DFT results

| formula | space group | system | method | remark | calculated band gap [eV] | observed |
|---|---|---|---|---|---|---|
| rhombohedral Cu2SeP | R-3m | - | DFT (PBE) | - | 0.0 | - |
| orthorhombic LiYAgP2 | Pmmm | uniaxial strain ∥ [010]: -1% | DFT (PBEsol) | - | 0.0 | - |
| MgZn3O4 | P3m1 | - | HSE06@PBE | - | 3.0 | MgZn3O4 (alloy, P63mc): band gap 3.83 eV (film, optical absorption) |
| trigonal Ga3Sc2AlPN5 | P3 | biaxial ε∥ = +4.5%, (11-20) plane | HSE06 hybrid DFT | - | 3.1 | - |
| tetragonal zinc(II) selenide (ZnSe) | P42/mnm | - | HSE06@PBE | - | 2.5 | ZnSe (phase not stated): band gap 2.7 eV (300 K, direct; zincblende and wurtzite not distinguished) |
| rhombohedral MgZnGe2O6 | R3 | uniaxial strain ∥ [11-20]: -1.6% | HSE06@PBE | - | 4.9 | - |
| tetragonal Co4Al3Fe | P4/mmm | ordered P4/mmm structure with 33% unlike-atom pairs | DFT (PBE) | - | 0.0 | - |
| ZrSnS3Se | P3m1 | at 6 GPa | DFT-LDA | doubtful: the gap is so narrow that the bands may be crossed or inverted | 0.1 | - |